DFT results

Compound & Symmetry & Case & Functional & Remark & Result & experimental value \\
\hline
Mn3CuAl4 & Pmmm & - & r2SCAN & - & density of states within about 0.2 eV of the Fermi energy 0.561 states/eV per atom; electron spin polarization in an energy window around EF -31.28 %; highest spin moment of any atom 2.757 μB & - \\
RuCu3Al6 & P3m1 & - & PBEsol & - & V/N 14.8 Å^3/atom & - \\
Cu2In2SSe3 & P1 & - & r2SCAN & - & V/N 23.7 Å^3/atom & - \\
La2Ni4AlSi3 & P-4m2 & - & r2SCAN & - & ΔHf -0.75 eV per atom & - \\
CaY3Al8 & R3m & -3% biaxial strain in the (0001) plane & MACE-MPA-0 (machine-learned potential) & - & strain-induced change in total energy 18.99 meV atom⁻¹; average in-plane stress (σxx + σyy)/2 (tensile > 0) -5.265 GPa & - \\
spinel trisilicon tetranitride & - & +0.8% uniaxial strain along [110] & r2SCAN & - & me* 0.38 mₑ & Si3N4 (amorphous): electron mass 0.5 m_e (film, approximate value) \\
Ti8FeCo3In4 & P1 & at 8 GPa & r2SCAN & - & density of states within about 0.4 eV of the Fermi energy 0.812 states/eV per atom & - \\
HgAg4 & Immm & - & HSE12 & - & V/N 18.5 Å^3/atom & - \\
iron monoboride & P-6m2 & - & PBEsol & - & V/N 7.9 Å^3/atom & FeB (Pnma): volume 8.23 Å³/atom (300 K, diffraction) \\
Rh2RuAl4 & R3m & +2% biaxial strain in the (0001) plane, other dimensions held & HISS & - & calculated band gap 0.00 eV & - \\
Pt5Cu7 & Cm & +3% biaxial strain in the (001) plane & r2SCAN & - & density of states within about 0.4 eV of the Fermi energy 0.601 states/eV per atom; strain-induced change in total energy 9.111 meV atom⁻¹; average in-plane stress (σxx + σyy)/2 (tensile > 0) 3.451 GPa & - \\
Ti4PbC2Se & P-6m2 & - & TM & - & density of states within about 0.2 eV of the Fermi energy 0.465 states/eV per atom & - \\
Cu2ZnPbSe3Te & Cm & - & PBEsol & - & density of states within about 0.2 eV of the Fermi energy 0.323 states/eV per atom & - \\
Nb2Ti2BiSb & I4mm & on the lattice of Zr2Ti2BiSb & PBEsol & - & density of states within about 0.2 eV of the Fermi energy 0.928 states/eV per atom; single-crystal elastic constant C11 85.41 GPa; single-crystal elastic constant C12 48.02 GPa; single-crystal elastic constant C13 139.9 GPa; single-crystal elastic constant C33 37.46 GPa; single-crystal elastic constant C44 -8.61 GPa & - \\
Te & R-3 & at 0.5 GPa & sX-LDA & - & calculated band gap 0.93 eV & Te (P3221) at ambient pressure: band gap 0.33 eV \\
CsCl-type scandium monoarsenide & Pm-3m & - & PET-OMat-S (machine-learned potential) & - & ΔHf -0.88 eV per atom & ScAs (NaCl structure, Fm-3m): formation enthalpy -65.2 kcal/mol \\
GaAlSe3 & Cmc21 & - & BEEF-vdW & doubtful: it relaxed to a cell whose proportions differ from the given one's by over 8% & V/N 26.2 Å^3/atom & - \\
CaPbSn2O6 & Pmm2 & - & PBEsol & - & ΔHf -1.85 eV per atom & - \\
LaCeCu2Si2 & P-3m1 & - & PBEsol & - & calculated band gap 0.00 eV & - \\
V2TeSe6 & P-31m & on the lattice of Sn2TeSe6 & LAK & - & calculated band gap 0.00 eV & - \\
TiPt7 & P-6m2 & - & AM05 & doubtful: it includes the strain energy of another functional's geometry & ΔHf -0.38 eV per atom & - \\
CaGeSe2 & Fd-3m & - & vdW-DF3-opt2 & without LO-TO splitting & ω_max(Γ) 231 1/cm & - \\
CsLiZrF6 & P312 & +1.5% biaxial strain in the (0001) plane & revTPSS & - & hole effective mass mh* harmonically averaged over directions 2.804 mₑ & - \\
cadmium indium oxide & R3m & - & SevenNet-0 (machine-learned potential) & - & ΔHf -1.47 eV per atom & - \\